Simulation summary

alpha-Cd3P2 (space group P42/nmc)
functional: MS2
lattice parameter a: 8.749 Å
c lattice constant: 12.265 Å
experiment: a = 8.76, c = 12.31 Å (tetragonal)

Co2FeGa (space group Fm-3m)
functional: vdW-DF3-opt2
lattice parameter a: 5.676 Å
experiment: a = 5.737 Å (L2_1)

1T-zirconium diselenide (space group P-3m1)
functional: r2SCAN-L
lattice parameter a: 3.802 Å
c lattice constant: 6.400 Å
experiment: a = 3.79, c = 6.18 Å (CdI2 type)

CsCl-type TmAu
functional: LAK
lattice parameter a: 3.576 Å
experiment: a = 3.52 Å (diffraction)

Hf3Ge2 (space group P4/mbm)
functional: LDA
E_form: -0.78 eV/atom

SrMgF4 (space group P21)
functional: LDA
V/N: 12.5 A^3/atom
experiment: volume = 13.31 Å³/atom (298 K, diffraction)

α-manganese molybdate (space group C2/m)
functional: vdW-DF3-opt2
E_form: -1.96 eV/atom
experiment: formation enthalpy = -2.058 eV/atom (298 K, solution calorimetry)

full-Heusler Ru2HfSn
functional: PBE0
E_form: -0.92 eV/atom

BiTeI (space group P3m1)
functional: HSEsol
V/N: 37.5 A^3/atom

ZnTe (zinc telluride), on the r2SCAN+rVV10 structure
functional: HSE06
computed band gap E_g: 2.32 eV
experiment: band gap = 2.26 eV (bulk)

β-triniobium octabromide
functional: r2SCAN
remark: in its own antiferromagnetic order
net magnetization: 0.00 Bohr magnetons per atom

C15 YIr2
functional: r2SCAN
V/N: 17.9 A^3/atom
experiment: volume = 17.75 Å³/atom (diffraction)

BiSbTeSe2 (space group R3m)
functional: PBEsol
V/N: 28.9 A^3/atom

diaspore (AlO(OH)) (space group Pnma)
functional: vdW-DF3-opt2
lattice parameter a: 9.454 Å
lattice constant b: 2.856 Å
c lattice constant: 4.395 Å
experiment: a = 9.425, b = 2.845, c = 4.401 Å (diffraction, on the paper's own axes)

columbite-type nickel niobate
functional: vdW-DF2
lattice parameter a: 14.312 Å
lattice constant b: 5.862 Å
c lattice constant: 5.153 Å
experiment: a = 14.022, b = 5.675, c = 5.015 Å (diffraction, on the paper's own axes)

cubic perovskite potassium nickel trifluoride
functional: PBE+U
bulk modulus K: 71 GPa
experiment: bulk modulus = 85.1 GPa (adiabatic)

montebrasite (LiAl(PO4)(OH))
functional: r2SCANh
E_form: -2.58 eV/atom

CsPbI2Br (space group Pnma)
functional: vdW-DF3-opt2
V/N: 44.2 A^3/atom
experiment: CsPbI2Br (P21/m): volume = 48.16 Å³/atom (295 K, diffraction)

Pd (palladium)
functional: PBE
lattice parameter a: 3.943 Å
experiment: a = 3.891 Å (fcc, powder, 298 K, X-ray diffraction)

Ni3S2 (trinickel disulfide) (space group R32)
functional: PBE
longitudinal wave velocity v_l: 5.83 km s⁻¹
transverse sound velocity: 3.07 km s⁻¹
Debye temp.: 428 K

bcc cesium
functional: LDA
V/N: 95.7 A^3/atom
experiment: volume = 111.66 Å³/atom (78 K, diffraction)

TaCl3 (space group C2/m)
functional: revPBE+D3
lattice parameter a: 6.102 Å
lattice constant b: 9.790 Å
c lattice constant: 6.261 Å
β: 106.77 °

BaMgF4 (barium magnesium fluoride) (space group Cmc2_1)
functional: r2SCANh
lattice parameter a: 4.117 Å
lattice constant b: 14.452 Å
c lattice constant: 5.808 Å
experiment: a = 4.121, b = 14.488, c = 5.815 Å (150 K, diffraction, on the paper's own axes)

huntite-type gadolinium iron borate
functional: PBE0
shear modulus (isotropic average): 61.2 GPa
isotropic modulus of elasticity E: 165 GPa
ν_iso: 0.349
C11: 342 GPa
C12: 190 GPa
C13: 110 GPa